[rVV10] VNb3S10 (Pm) (remark: doubtful: the cell and its end members may not have kept one structure): energy of mixing from V2S5 and Nb2S5 in the P21/m structure = 11.33 meV/atom
[MACE-MPA-0 (machine-learned potential)] Cu2Ca2AsSb (P-6m2), under biaxial strain of -1.2% in the (10-10) plane (remark: without LO-TO splitting): top optical phonon = 224 cm⁻¹
[vdW-DF2] 2H-silicon carbide (P63mc), -4.5% axial strain in the [0001] direction: volume = 10.7 Å³ per atom [experiment: unstrained SiC (P63mc): volume = 10.34 Å³/atom (diffraction)]
[r²SCAN+D4+SOC] Ba3Na3AsSb2 (P-62m): mean electron mass = 0.28 electron masses
[rVV10] BiSb3Se4Te2 (Cm): highest zone-centre vibration of the computed cell = 171.3 cm⁻¹, energy of mixing from Sb2Se2Te and Bi2Se2Te in the R3m structure = 6.079 meV/atom
[GGA-PBEsol] Y6Al2CrN3 (C2/m) (remark: not the ground state): density of states within about 0.4 eV of the Fermi level = 0.595 states/eV per atom, spin polarisation near the Fermi level = 8.08 %, shear modulus (Hill average) = 48.58 GPa, Young's modulus (Hill average) = 121.8 GPa, highest zone-centre vibration of the computed cell = 428.7 cm⁻¹, largest spin moment on one atom = 4.000 μB
[r²SCAN] V4MoW3 (Fmmm): mean distance from W to its 8 nearest neighbours = 2.665 Å
[PET-OMAD-S (machine-learned potential)] Al2CoFe (Fm-3m), 10 GPa: volume = 10.8 Å³ per atom
[HSE] Zn2Ca2SrP4 (C2/m): energy of mixing from Sr3Zn2P4 and Ca3Zn2P4 in the C2/m structure = 23.38 meV/atom
[MS1] Hg2Cd3Te5 (I-4m2): volume = 34.9 Å³ per atom
[GGA-PBEsol] PdOsAs (F-43m): volume = 15.8 Å³ per atom
[WC] ZnAu3La4 (P4/mmm), 8 GPa: volume = 22.9 Å³ per atom
[PBEsol0] AlGa3NP3 (Pmm2): calculated smallest direct gap = 2.152 eV
[GW (G0W0 from r²SCAN)] Ga2Se3 (gallium(III) selenide) (I41md), under biaxial strain of -1.2% in the (001) plane: calculated band gap = 3.21 eV [experiment: unstrained Ga2Se3 (phase not stated): band gap = 1.98 eV]
[MACE-MPA-0 (machine-learned potential)] Ta2SrBa3S9 (P-3m1): shear modulus (Hill average) = 17.22 GPa, Young's modulus (Hill average) = 45.95 GPa, elastic constant C11 = 71.24 GPa, elastic constant C12 = 35.60 GPa, elastic constant C13 = 33.12 GPa, elastic constant C33 = 70.07 GPa
[HSE06+D3] TeBr3 (Cm), at 1 GPa: calculated smallest direct gap = 2.938 eV